Simulation summary

formula, space group, case, method, remark, result, experiment
Ge2BiGaSe5, Cm, constrained to the Ge2BiSbSe5 lattice, GW (G0W0@r²SCAN), -, computed band gap 0.77 eV, -
Re3S5Se, P3m1, -, rVV10, doubtful: the cell is unstable against strain in DFT, elastic constant C11 32.20 GPa; elastic constant C12 58.62 GPa; elastic constant C13 28.57 GPa; elastic constant C33 55.87 GPa; elastic constant C44 15.33 GPa, -
In2AlPSb2, I-4m2, -, DFT (PBEsol), -, volume 29.6 Å³ per atom, -
V4AlSnC2, P-6m2, -, r²SCAN+SOC, -, volume 12.6 Å³ per atom, -
In4AuSb5, I-4, -, DFT (r2SCAN), -, formation energy -0.12 eV per atom, -
BaSrGaGe, Amm2, -, MS-B86bl, -, density of states within about 0.2 eV of the Fermi level 0.464 states/eV per atom; mean Fermi velocity 3.058 10⁵ m/s, -
InBP2, R3m, -, DFT (PBEsol), -, formation energy 0.14 eV per atom, -
Ba4N2HBr, R-3m, -, PET-OMat-S (machine-learned potential), without LO-TO splitting, highest zone-center phonon 627 cm⁻¹, -
Ti2Ir, I4/mcm, -, AM05, -, density of states within about 0.2 eV of the Fermi level 1.401 states/eV per atom, -
Ag3In2Ge, P6/mmm, -, HISS, without LO-TO splitting, highest zone-center phonon 197 cm⁻¹, -
stannite Cu2HgGeS4, -, +1% equibiaxial strain in (110), PET-OMAD-S (machine-learned potential), -, "energy relative to the unstrained cell 1.514 meV/atom; mean in-plane stress, positive in tension 1.247 GPa", -
AgCu2PS4, Pmn21, "+1.6% biaxial strain in the (001) plane, other dimensions held", hybrid DFT (HSE06), -, computed smallest direct gap 2.471 eV, -
As2SSe2, R-3m, -0.75% equibiaxial strain in (0001), PBE0-1/3, -, computed smallest direct gap 1.710 eV, -
TiMo2Ru, F-43m, under 9 GPa, DFT (r2SCAN), doubtful, density of states within about 0.2 eV of the Fermi level 0.482 states/eV per atom, -
MnP-type PtGe, -, +0.75% equibiaxial strain in (100), HSE12s+SOC, -, computed band gap 0.00 eV, "unstrained PtGe (B31, Pnma): band gap = 0 eV (a metal, no gap)"
Ca2MnO3, Immm, constrained to the Ca2CuO3 lattice, PBEsol+SOC, -, "density of states within about 0.2 eV of the Fermi level 0.158 states/eV per atom; largest spin moment on one atom 2.997 μB; largest orbital moment on one atom, in size 0.026 μB", -
Na3Li3TePo2, Imm2, "+2.25% strain along the [001] axis, no transverse cell relaxation", DFT (r2SCAN), -, static dielectric constant 9.0, -
Sn2Ge4SiC, Fmm2, -, hybrid DFT (HSE06), -, volume 21.8 Å³ per atom, -
InGa3Al2P6, Pmm2, -, PET-OMAD-S (machine-learned potential), -, formation energy -0.41 eV per atom, -
TaIrAu, Imm2, -, r²SCAN+rVV10, -, density of states within about 0.2 eV of the Fermi level 0.456 states/eV per atom; mean Fermi velocity 4.996 10⁵ m/s, -
Cd2Sn2AsP3, C2, -, DFT (PBEsol), without LO-TO splitting, highest zone-center phonon 331 cm⁻¹, -
LuCoIrGe2, I-4m2, "(001) in-plane biaxial strain of +1.5%, no out-of-plane cell relaxation", DFT (r2SCAN), -, "density of states within about 0.2 eV of the Fermi level 0.396 states/eV per atom; energy relative to the unstrained cell 8.029 meV/atom; mean in-plane stress, positive in tension 5.040 GPa", -
Cd3Zn2Se3STe, Cm, -, optB88-vdW, -, volume 27.7 Å³ per atom, -
Ba2CuZnGe2, P-6m2, -, DFT (PBEsol), -, density of states within about 0.2 eV of the Fermi level 0.523 states/eV per atom; shear modulus (Hill average) 26.48 GPa; Young's modulus (Hill average) 67.18 GPa; elastic constant C11 89.65 GPa; elastic constant C12 41.69 GPa; elastic constant C13 24.75 GPa, -
AgCd2InS4, I-42m, -, PBE0, without LO-TO splitting, highest zone-center phonon 320 cm⁻¹, -
Cu2YGaS4, I-4, -, DFT (r2SCAN), -, volume 20.8 Å³ per atom, -
Mg3HgS3Te, Pmm2, -, hybrid DFT (HSE06), -, computed band gap 1.55 eV, -
Mo, Im-3m, -3% uniaxial strain along [001], DFT (LDA), -, "density of states within about 0.2 eV of the Fermi level 0.651 states/eV per atom; mean Fermi velocity 7.840 10⁵ m/s; Drude plasma energy (mean over directions) 8.805 eV; Drude plasma energy (in the basal plane) 8.746 eV; Drude plasma energy (along c) 8.922 eV; resistivity times mean free path, ρλ (mean over directions) 5.823 10⁻¹⁶ Ω m²", "Mo (Im-3m): product of resistivity and mean free path = 7.7 10⁻¹⁶ Ω m² (film, 295 K, by Fuchs' model, Fuchs-Sondheimer fit of resistivity against thickness); unstrained Mo (Im-3m): plasma energy = 7.2 eV (295 K, Drude fit), plasma energy = 5.78 eV (from infrared Drude fit, optical), plasma energy = 7.5 eV"
CuSn2Sb, R-3m, on the lattice of AuSn2Sb, DFT (r2SCAN), -, "density of states within about 0.2 eV of the Fermi level 0.492 states/eV per atom; mean Fermi velocity 8.941 10⁵ m/s; Drude plasma energy (mean over directions) 7.580 eV; Drude plasma energy (along c) 8.344 eV; resistivity times mean free path, ρλ (mean over directions) 9.754 10⁻¹⁶ Ω m²; resistivity times mean free path, ρλ (in the basal plane) 10.50 10⁻¹⁶ Ω m²", -
ZnO, F-43m, uniaxial [001] strain of +2.4%, PBEsol0, -, volume 11.6 Å³ per atom, "unstrained ZnO (P63mc): volume = 11.90 Å³/atom (298 K, diffraction)"
V3Cr, P4/mmm, -, DFT (PBEsol), -, volume 12.4 Å³ per atom, -
GaInF4, C2/c, -, DFT (PBEsol), -, formation energy -2.32 eV per atom, -